When rhombohedral ordered SbScSe₁.₅Te₁.₅ [#160] is calculated with rev-vdW-DF2 (remark: doubtful: the gap is so narrow that the bands may be inverted), the hole conductivity effective mass (directional harmonic mean) is 0.183 m₀.
Measurements on SiO2 (P42/mnm) find an optical gap of 8.75 eV (single crystal, 290 K, optical absorption threshold). We ran MGGAC on moganite (silica) and found that its calculated lowest direct bandgap is 7.295 eV.
When orthorhombic Cd₂GeSe₄ [#39] is calculated with DFT (PBEsol) (remark: doubtful: it relaxed to a cell whose proportions differ from the given one's by over 8%), the atomic volume is 26 Å^3/atom.
In experiments on Cu2ZnGeSe4 (phase not stated), the band gap is 1.63 eV (direct). When stannite Cu2ZnGeSe4 [I-42m] is calculated with DFT-LDA, the calculated band gap is 0.0 eV.
When rhombohedral PtMnO₂ [#166] is calculated with DFT (PBEsol), the density of states N(E) averaged over approximately EF ± 0.2 eV is 0.437 states/eV per atom, the spin polarization near the Fermi level is -66.61 % and the maximum spin magnetic moment on a single atom is 1.966 Bohr magnetons.
We ran r2SCAN meta-GGA on rhombohedral DyInSe₂ [#166] and found that its atomic volume is 28 Å^3/atom.
When tetragonal Pb₂CuO₂ClBr [#107] is calculated with AM05, the atomic volume is 19 Å^3/atom.
Measurements on Fe2B (tetragonal CuAl2-type, I4/mcm) at ambient pressure find an ordered moment of 1.9 μB (for Fe). We ran rSCAN on tetragonal diiron boride [#140] (at 4.5 GPa) and found that its density of states N(E) averaged over approximately EF ± 0.2 eV is 0.442 states/eV per atom, its spin polarization near the Fermi level is -55.83 % and its maximum spin magnetic moment on a single atom is 2.458 Bohr magnetons.
We ran DFT (PBEsol) on cubic CaY₂O₄ [#227] and found that its calculated lowest direct bandgap is 4.284 eV.
We ran MS-B86bl on tetragonal TiCoAg [#107] (at 7.5 GPa) and found that its density of states N(E) averaged over approximately EF ± 0.2 eV is 0.504 states/eV per atom and its Fermi velocity averaged over the Fermi surface is 2.555 10⁵ m/s.
When triclinic InPd₄BiSb₂ [#1] is calculated with PET-OMat-S (machine-learned potential), the formation energy per atom is -0.4 eV atom⁻¹.
When InN (zincblende, F-43m) at ambient pressure is measured, the band gap is 0.61 eV (direct). When InN [F-43m] (at 10 GPa) is calculated with r2SCAN meta-GGA (remark: doubtful: the gap is so narrow that the bands may be crossed or inverted), the calculated band gap is 0.0 eV.
We ran PET-OMAD-S (machine-learned potential) on monoclinic AgHSe [#9] and found that its lowest ω_opt(Γ) (< 0 if imaginary) is 51.41 cm^-1.
We ran r2SCAN meta-GGA on cubic TlYbBr₃ [#221] (on the lattice of CsYbBr3) (remark: 4f levels left out) and found that its isotropic shear modulus μ (Hill approximation) is 11.59 GPa, its Hill Young's modulus EH is 29.65 GPa, its elastic constant C11 is 52.24 GPa, its elastic constant C12 is 7.49 GPa and its elastic constant C44 is 7.22 GPa.
When Sr5Cd [P4/mmm] is calculated with DFT (PBEsol), the elastic constant C33 is 17.46 GPa, the elastic constant C44 is 12.13 GPa, the polycrystalline Poisson's ratio ν (Hill average) is 0.276, the longitudinal sound speed in the polycrystalline material is 2.780 km s⁻¹, the transverse acoustic velocity vT in polycrystalline form is 1.547 km s⁻¹ and the Debye temperature from elastic constants is 144.3 K.
In the lab, unstrained MgMoO4 (C2/m) shows a volume of 13.23 Å³/atom (293 K, diffraction). When beta-magnesium molybdate (-2.25% biaxial strain in the (001) plane) is calculated with HSE06 hybrid DFT, the atomic volume is 13 Å^3/atom.
We ran WC on tetragonal Hf₂Sn [#139] (+3% biaxial strain in the (001) plane) and found that its Fermi velocity averaged over the Fermi surface is 3.241 10⁵ m/s.
We ran MEAM (force field) on tetragonal PtCu₃ [#129] (+2.4% biaxial strain in the (001) plane) (remark: doubtful: it relaxed to a cell whose proportions differ from the given one's by over 8%) and found that its atomic volume is 13 Å^3/atom.
We ran r2SCAN meta-GGA on tetragonal ordered Ba₀.₈Sr₀.₂O [#87] and found that its formation energy per atom is -2.8 eV atom⁻¹.
We ran PET-OMat-S (machine-learned potential) on orthorhombic HfZr₂N [#71] (+0.75% biaxial strain in the (001) plane) and found that its elastic strain energy is 1.964 meV atom⁻¹ and its mean in-plane stress σ∥ (positive = tensile) is 2.272 GPa.
We ran PET-OMat-S (machine-learned potential) on MoFe2Ge [Ama2] and found that its atomic volume is 13 Å^3/atom.
When monoclinic CeSb₅ [#12] is calculated with r2SCAN meta-GGA, the formation energy per atom is -0.2 eV atom⁻¹.
We ran DFT (PBEsol) on triclinic ordered In₀.₂Al₀.₈As₀.₂P₀.₂Sb₀.₆ [#1] and found that its calculated band gap is 0.7 eV.
We ran PET-OMAD-S (machine-learned potential) on cubic TiCu₅ [#216] and found that its bulk modulus is 151 GPa.